DFT results

We ran HSE06@PBE on trigonal Li2ZrF6 and found that its theoretical lowest direct band-gap energy E_dir is 9.468 eV. When ordered Sn0.2Si0.8C (space group R3m) (under biaxial strain of +2.4% in the (10-10) plane) is calculated with LDA, the V/N is 11.7 A^3/atom. When HfGeO4 (space group I41/a) (at 5 GPa) is calculated with LAK (remark: doubtful), the direction-averaged hole mass m_h (harmonic mean) is 1.493 m0. When CoRu3Si4 (space group Pm) (P = 2 GPa) is calculated with PBE, the theoretical energy band gap is 0.00 eV. When ordered Hf0.5Ti0.5W2 (space group F-43m) is calculated with PW91, the mean density of states in a window of roughly ±0.2 eV centred on E_F is 0.441 states/eV per atom. When CuCoPtNi (space group Pmmm) is calculated with LDA, the V/N is 11.6 A^3/atom. We ran PBEsol on LiTaO3 (space group R-3c) and found that its V/N is 10.6 A^3/atom. Experimentally, LiTaO3 (R3c) has a volume of 10.57 Å³/atom (293 K, diffraction). When LaHF (space group F-43m) (P = 12 GPa) is calculated with r2SCAN, the mean density of states in a window of roughly ±0.2 eV centred on E_F is 0.372 states/eV per atom and the Fermi velocity averaged over the Fermi surface is 4.852 10⁵ m/s. We ran PBEsol on ordered PbHf0.5Ti0.5O3 (space group R3m) (under biaxial strain of +0.5% in the (11-20) plane) and found that its perpendicular strain ε_⊥ along the (11-20) normal is -0.388 %. When Zr2SiGe (space group Immm) is calculated with r2SCAN, the formation energy is -0.60 eV/atom. When Al4TeSe2S (space group P3m1) is calculated with PBE+D3(BJ), the mass density is 3.517 g/cm3, the mean NN distance is 2.472 Å, the a is 3.771 Å, the c-axis lattice parameter is 16.32 Å and the mean Al-site bond distance (CN = 4) is 2.498 Å. We ran GLLB-SC on ordered Al0.5In0.5N (space group P3m1) and found that its theoretical energy band gap is 2.05 eV. Measurements on Al0.5In0.5N (alloy, wurtzite, P63mc) find an optical gap of 2.56 eV (film, sputtered on sapphire, degenerate n-type 10^20-10^21 cm-3, Burstein-Moss shifted). When R8 Si (space group R-3) (+1% uniaxial strain along [0001]) is calculated with PBE, the lowest optical phonon frequency at Γ (imaginary shown as negative) is 130.1 cm⁻¹. We ran PBE on ordered Hf0.75Ti0.25O2 (space group P2/m) (under biaxial strain of +1% in the (100) plane) and found that its V/N is 12.4 A^3/atom. When MoPt2-type VNi2 (+1.5% uniaxial deformation along [100]) is calculated with PET-OMAD-S (machine-learned potential), the V/N is 11.0 A^3/atom. Measurements on unstrained VNi2 (Immm) find a volume of 11.57 Å³/atom (diffraction). We ran PBEsol on antifluorite Li2Te (space group Fm-3m) (-3% uniaxial deformation along [001]) and found that its mass density is 3.557 g/cm3, its mean NN distance is 2.779 Å, its minimum first-shell coordination distance d_min of Li is 2.779 Å, its first-shell Li bond distance (max.) is 2.779 Å and its average transverse strain is 0.807 %. When unstrained Li2Te (fluorite, Fm-3m) is measured, the density is 3.39 g/cm³ (X-ray). We ran PBEsol on BaLaBiCl8 (space group C2) (-1% uniaxial deformation along [010]) and found that its a is 8.616 Å, its lattice constant b is 12.47 Å, its c-axis lattice parameter is 5.385 Å, its mass density is 4.536 g/cm3, its mean NN distance is 2.853 Å and its minimum first-shell coordination distance d_min of La is 2.838 Å. When RbAg3Fe4F12 (space group Pm) is calculated with PBE+U, the V/N is 14.1 A^3/atom. We ran PBE+U on KNbV2O8 (space group R-3) and found that its formation energy is -2.57 eV/atom. When ferroelectric LiNbO3 (space group R3c) is calculated with WC, the shear modulus (VRH average) is 66.39 GPa, the Hill-averaged Young's modulus is 167.0 GPa, the elastic tensor component C11 is 201.6 GPa, the elastic tensor component C12 is 58.60 GPa, the elastic tensor component C13 is 72.08 GPa and the elastic tensor component C33 is 230.3 GPa. When it is measured, the shear modulus is 68 GPa, the Young's modulus is 170 GPa, the C11 is 203 GPa (single crystal), the C12 is 54 GPa (single crystal, constant electric field), the C13 is 75 GPa (single crystal, constant field) and the C33 is 242 GPa (single crystal, 298 K). When LiAsBr4 (space group C2/m) is calculated with PBEsol+D3, the formation energy is -1.17 eV/atom. When Cr3SnO8 (space group C2/m) (P = 6 GPa) is calculated with MACE-MPA-0 (machine-learned potential), the V/N is 10.4 A^3/atom. We ran PBEsol on ordered Ga0.5Al0.5N (space group Cm) and found that its V/N is 10.9 A^3/atom. We ran PBE on Sr2CaTi2O7 (space group I4mm) (+0.75% uniaxial strain along [001]) and found that its m_e* is 0.61 m0. When Ba2TiPbO6 (space group Amm2) is calculated with r2SCAN, the m_e* is 0.48 m0. When Au3Pd (space group Pm-3m) (at the lattice parameters of Au3Cu) is calculated with r2SCAN, the bulk modulus B is 205 GPa. When HfV5CN5 (space group P3m1) (-3.6% (0001) biaxial strain, out-of-plane dimension fixed) is calculated with LAK, the mean density of states in a window of roughly ±0.4 eV centred on E_F is 0.532 states/eV per atom. When MgCd2ZnO4 (space group Pm) (+5.4% shear strain between [100] and [010]) is calculated with r2SCAN, the theoretical energy band gap is 0.93 eV. When YScInN3 (space group Imm2) ([001], [100] shear strain component = +1.8%) is calculated with PBEsol, the mean NN distance is 2.272 Å, the minimum first-shell coordination distance d_min of N is 2.241 Å and the first-shell N bond distance (max.) is 2.481 Å. We ran LDA on GaAl4Sb5 (space group Cm) (-1.2% biaxial strain in the (100) plane) and found that its m_e* is 0.16 m0. We ran r2SCAN+D3(BJ) on Al4N3P (space group P3m1) (remark: doubtful: the cell may not be fully relaxed) and found that its formation energy is -0.75 eV/atom. We ran PBEsol on LaFeO3 (space group Imma) (P = 3 GPa) and found that its theoretical energy band gap is 0.00 eV.